First-principles data

ordered ScSbS₁.₅Te₁.₅ [Pm, No. 6] / PET-OMAD-S+D3(BJ) (machine-learned potential) / volume per atom 25 A^3/atom
GaAuTi₄C₂ [P6̄m2, No. 187] / DFT-PBEsol / volume per atom 13 A^3/atom
Pb₃MgS₄ [R3̄m, No. 166] / DFT-HSE06 / volume per atom 24 A^3/atom
PbSn₂Si₃C₄Ge₂ [P1, No. 1] / DFT-r2SCAN / volume per atom 17 A^3/atom
Zr4H3F [I-42m] / DFT-r2SCAN / volume per atom 14 A^3/atom
Ga6N2As3Sb [Pmm2] / DFT-r2SCAN / volume per atom 19 A^3/atom
ordered Ba₀.₅Sr₀.₅As₂F₈ [C2/m, No. 12] / r²SCAN+D3(BJ) / volume per atom 15 A^3/atom
CsLi2BiBr6 [R-3] / r²SCAN+rVV10 / volume per atom 36 A^3/atom
In₄AuPd [P4/mmm, No. 123] / DFT-PBEsol / volume per atom 22 A^3/atom
Bi₂WO₆ (bismuth tungsten oxide) [Aea2, No. 41] / PET-OMat-S (machine-learned potential) / volume per atom 14 A^3/atom [lab value: Bi2WO6 (Pca21): volume 13.53 Å³/atom (296 K, diffraction)]
ordered BaS₀.₂Se₀.₈ [Immm, No. 71] / DFT-r2SCAN / volume per atom 36 A^3/atom
Fe4Pd4Ni5 [I4/m] / EAM (force field) / volume per atom 13 A^3/atom
ZnRh₃Cr₂ [P4/mmm, No. 123] / DFT-r2SCAN / volume per atom 14 A^3/atom
ordered Mg₁.₅Zn₁.₅Se₂O [R32, No. 155] / MACE-MPA-0+D3(BJ) (machine-learned potential) / volume per atom 19 A^3/atom
Au₄Pd₂Ca [I4/mmm, No. 139] / DFT-PBEsol / volume per atom 18 A^3/atom
ordered Ga₀.₂In₀.₆Al₀.₂N [Imm2, No. 44] / DFT-r2SCAN / volume per atom 14 A^3/atom
MnPd4Pt [C2/m] / DFT-PBEsol (remark: not the ground state) / volume per atom 14 A^3/atom
GeSeTe [C2/m, No. 12] / r²SCAN+D3(BJ)+SOC / volume per atom 29 A^3/atom
AlO (aluminium(II) oxide) [I4/mmm, No. 139] / DFT-r2SCAN / volume per atom 13 A^3/atom
Pd2Ge2S4TeSe [Cm] / rev-vdW-DF2 / volume per atom 23 A^3/atom
Cd₂PbRb₂Se₄ [C2/m, No. 12] / PET-OMAD-S+D3(BJ) (machine-learned potential) / volume per atom 28 A^3/atom
Si₂SO₃ [C2, No. 5] / DFT-r2SCAN / volume per atom 17 A^3/atom
Al₃WMo₂O₁₂ [C2/m, No. 12] / DFT-r2SCAN / volume per atom 10 A^3/atom
LaAu2In2 [I4/mmm] / DFT-r2SCAN / volume per atom 24 A^3/atom